Benchmark for RbTiBr3 (P63/mmc)

Lattice constant a. Calculations give 7.562 Å with GGA-PBEsol. Experiment gives 7.527 Å (experimental cell quoted from ICSD 154257).

Lattice constant c. Calculations give 5.776 Å with GGA-PBEsol. In the lab it is 6.316 Å (experimental cell quoted from ICSD 154257).